With HSE06+D3(BJ), we obtain for a 2D slab of GeP (R3m) (2 layers thick) a computed electronic band gap of 1.33 eV. In the lab, bulk GeP (C2/m) shows a band gap of 0.9 eV.

Calculations on MgLa3Pt2AuIn2 (Amm2) with r²SCAN yield a computed electronic band gap of 0.00 eV.

Calculations on Ga6PAs5 (C2) with HSE yield a computed electronic band gap of 1.50 eV.

With GAM, we obtain for WRh3 (P63/mmc) a computed electronic band gap of 0.00 eV.

With SCAN0, we obtain for Sc5AgSe4S4 (Imm2) a computed electronic band gap of 3.17 eV.

Calculations on a Tl2HSBr(100) slab (P2_1/m) (film 12.0 angstroms in thickness) with r²SCAN yield a computed electronic band gap of 2.39 eV.

With GGA-PBEsol, we obtain for the (110) surface of Ti5Rh4Pt (P4/mmm) (4.1 Å film) a computed electronic band gap of 0.00 eV.

With HSEsol, we obtain for a KHO(010) slab (P2_1/c) (film 3.9 angstroms in thickness) a computed electronic band gap of 4.42 eV.

Calculations on the (010) surface plane of brookite (TiO2) (film 9.2 angstroms in thickness) with HSE yield a computed electronic band gap of 4.10 eV. Measurements on bulk TiO2 (brookite, Pbca) find a band gap of 3.0 eV.

With r²SCAN, we obtain for ZrAuNi4 (F-43m) a computed electronic band gap of 0.00 eV.

With r2SCAN+SOC, we obtain for the (001) surface of CeRuSn (C2/m) (9.6 Å film) a computed electronic band gap of 0.00 eV.

Calculations on an InBi(100) slab (P4/nmm) (film 9.8 angstroms in thickness) with r2SCAN+D3(BJ) yield a computed electronic band gap of 0.00 eV.

Calculations on a SrPt2ZnGe(100) slab (I-4m2) (film 10.8 angstroms in thickness) with HISS yield a computed electronic band gap of 0.00 eV.

With HISS, we obtain for a ZnWO4(010) slab (P2_1/c) (film 11.7 angstroms in thickness) (remark: doubtful: the cells may differ in a second way, such as a distortion that only some of them made, so their differences needn't come from the stated change) a computed electronic band gap of 4.64 eV.

Calculations on the (100) surface of BeCdSe2 (Pna21) (16.8 Å film) with HSE yield a computed electronic band gap of 2.87 eV.

With HSE, we obtain for PdAg8 (I4/mmm) a computed electronic band gap of 0.00 eV.